LiICl$_2$ in P6$_3$/mmc
functional: revM11
computed band gap E$_g$: 7.17 eV

Sn3Si5Ge8 in R3m
functional: PET-OMAD-S (machine-learned potential)
K$_0$: 63 GPa

LiF in P6$_3$/mmc
functional: DFT-LDA
remark: without LO-TO splitting
highest phonon wavenumber at q = 0 (without LO–TO splitting): 475 cm⁻¹
lab value: LiF (Fm-3m): highest zone-centre phonon 305.2 cm⁻¹

Rb$_2$Li$_2$ThO$_4$ in C2/m
functional: HSE06 hybrid DFT
computed direct band gap: 5.215 eV

ordered Sr$_{1.5}$Ca$_{2.5}$RuN$_4$ in P1
functional: SevenNet-0 (machine-learned potential)
atomic volume: 17.0 A^3/atom

Mg$_4$O$_3$S in I$\bar{4}$2m, at 12 GPa
functional: HISS
computed band gap E$_g$: 6.30 eV

PbO$_2$ in Pnnm
functional: CAM-B3LYP
remark: doubtful
computed direct band gap: 2.516 eV

Y2Mn2CoCuGe4 in C222
functional: MACE-MPA-0 (machine-learned potential)
K$_0$: 97 GPa

TiTaNb in I4mm
functional: DFT (PBEsol)
remark: without LO-TO splitting
highest phonon wavenumber at q = 0 (without LO–TO splitting): 202 cm⁻¹

Hf$_2$GaC in R$\bar{3}$m
functional: SevenNet-l3i5 (machine-learned potential)
Hill-averaged shear modulus G$_H$: 56.84 GPa
isotropic Young's modulus in the Voigt–Reuss–Hill (VRH) scheme: 148.3 GPa
C$_{11}$: 224.6 GPa
C$_{12}$: 93.33 GPa
C$_{13}$: 89.04 GPa
C$_{33}$: 163.0 GPa

Sr$_2$AuAs in Fm$\bar{3}$m
functional: DFT (PBEsol)
remark: without LO-TO splitting
highest phonon wavenumber at q = 0 (without LO–TO splitting): 128 cm⁻¹

Li2TeS3 in Cc
functional: HISS
computed band gap E$_g$: 2.36 eV
lab value: Li2TeS3 (P21/c): band gap 1.95 eV (powder, diffuse reflectance)

ordered GaP$_{0.25}$As$_{0.5}$Sb$_{0.25}$ in R3m
functional: r2SCAN+SOC
ΔH$_f$: -0.37 eV per atom

L12 Au$_3$Ni
functional: HSE06 hybrid DFT
remark: doubtful
density of states N(E) averaged over approximately E$_F$ ± 0.2 eV: 0.364 states/eV per atom
Fermi-surface average of v$_F$: 8.563 10⁵ m/s

TeAsBr in P3m1
functional: HSE06+D3(BJ)
wavenumber of the lowest-lying optical phonon at the Brillouin zone centre (negative if imaginary): 80.57 cm⁻¹

In$_7$NP$_6$ in I$\bar{4}$m2
functional: PET-OMAD-S (machine-learned potential)
Hill-averaged shear modulus G$_H$: 32.50 GPa
isotropic Young's modulus in the Voigt–Reuss–Hill (VRH) scheme: 84.70 GPa
C$_{11}$: 124.0 GPa
C$_{12}$: 35.63 GPa
C$_{13}$: 57.55 GPa
C$_{33}$: 95.71 GPa